First-principles data

crystal & symmetry & system & functional & remark & static dielectric constant κ & expt. \\
\hline
wurtzite ZnTe & P63mc & at 2 GPa & DFT-PBEsol & - & 10.6 & ZnTe (cubic, F-43m) at ambient pressure: static permittivity 10.4 (300 K) \\
shcherbinaite (V2O5) & - & at p = 0.5 GPa & r2SCAN+D3(BJ)-ATM & - & 17.8 & V2O5 (Pmmn) at ambient pressure: static permittivity 13.84 \\
chalcopyrite BeSiN2 & - & - & DFT-PBEsol & - & 8.5 & - \\
rutile TiO2 & P42/mnm & +1% biaxial strain in the (001) plane & DFT (LDA) & - & 237.3 & unstrained TiO2 (rutile, P42/mnm): static permittivity 173 (single crystal, along the principal crystal axis) \\
Ga5AlN6 & P3m1 & biaxial ε_∥ = -1.2%, (10-10) plane & DFT-PBE & - & 10.2 & - \\
wurtzite AlN & P63mc & -2.4% biaxial strain in the (10-10) plane, other dimensions held & DFT-PBE & - & 8.4 & unstrained AlN (wurtzite, P63mc): static permittivity 8.8 \\
InGa2YN4 & P3m1 & - & DFT-PBEsol & doubtful & 13.2 & - \\
Al3PAs2 & P3m1 & biaxial ε_∥ = +2.4%, (0001) plane & DFT-PBEsol & - & 11.6 & - \\
W3S5Se & Cm & biaxial ε_∥ = +2%, (001) plane & PBE+D3(BJ) & doubtful & 12.5 & - \\
K2GeF6 & P-3m1 & uniaxial ε_[0001] = +1%, ε_⊥ = 0 & DFT-PBEsol & - & 8.0 & - \\
ZrSiC2 & P63mc & -1.5% uniaxial strain along [0001] & DFT-r2SCAN & - & 17.4 & - \\
LiNO3 & R-3c & - & DFT-PBEsol & - & 7.0 & - \\
LiScO2 & I41/amd & - & DFT-PBEsol & - & 24.0 & - \\
anatase-type SnO2 & - & - & DFT-r2SCAN & - & 8.9 & SnO2 (cassiterite, P42/mnm): static permittivity 14 (natural mineral, dielectric-liquid separation method) \\
Li2HfO3 & C2/c & - & DFT-PBEsol & - & 24.3 & - \\
wurtzite BP & P63mc & -1% biaxial strain in the (0001) plane & DFT-PBE & - & 9.2 & unstrained BP (phase not stated): static permittivity 11 (zero frequency) \\
2H-SnS2 & P-3m1 & +1.6% biaxial strain in the (0001) plane, other dimensions held & PBE+D3(BJ) & - & 15.9 & unstrained SnS2 (P-3m1): static permittivity 17.8 (in the basal plane, infrared reflectivity) \\
YLuO3 & P3m1 & biaxial ε_∥ = +1.2%, (0001) plane & DFT-PBE & - & 22.4 & - \\
Si2GeN4 & P1 & +0.5% uniaxial strain parallel to [010] & DFT-r2SCAN & - & 8.1 & - \\
MgZnO2 & C2/m & +3% uniaxial strain along [010], other dimensions held & DFT-r2SCAN & - & 18.3 & - \\
HfO2 & P42/nmc & at 10 GPa & DFT-PBE & doubtful & 43.9 & HfO2 (phase not stated) at ambient pressure: static permittivity 25 (298 K) \\
BaCd2P2 & P-3m1 & biaxial ε_∥ = +0.8%, (0001) plane & DFT-PBE & doubtful & 24.7 & - \\
NaMgAs & P4/nmm & -0.75% biaxial strain in the (001) plane & DFT-PBEsol & doubtful & 17.0 & - \\
MoSSe & P-6m2 & -1.6% biaxial strain in the (0001) plane & PBE+D3(BJ) & doubtful & 14.1 & - \\
hexagonal La2O3 & - & biaxial ε_∥ = -1%, (0001) plane & DFT-PBEsol & - & 25.6 & unstrained La2O3 (P-3m1): static permittivity 30 (approximate value) \\
GaP & - & - & DFT (LDA) & - & 12.5 & static permittivity 11.1 (zincblende, 298 K) \\
GaAlN2 & P3m1 & uniaxial ε_[11-20] = -2.25%, ε_⊥ = 0 & DFT (LDA) & - & 8.9 & - \\
argutite (GeO2) & - & - & DFT-PBEsol & - & 13.9 & static permittivity 14.5 (single crystal, in the basal plane, infrared reflectance) \\
Cs2NaInCl6 & Fm-3m & +0.8% biaxial strain in the (001) plane & DFT-PBEsol & - & 9.0 & - \\
La2Si2O7 & P21/m & biaxial ε_∥ = +1%, (001) plane & DFT-PBEsol & - & 11.4 & - \\
LiMgN & Pnma & -4.5% biaxial strain in the (100) plane & DFT-PBEsol & - & 10.8 & - \\
tetragonal BaTiO3 & - & -2.4% uniaxial strain parallel to [110] & DFT-PBEsol & - & 194.6 & unstrained BaTiO3 (perovskite, P4mm): static permittivity 1700 (ceramic) \\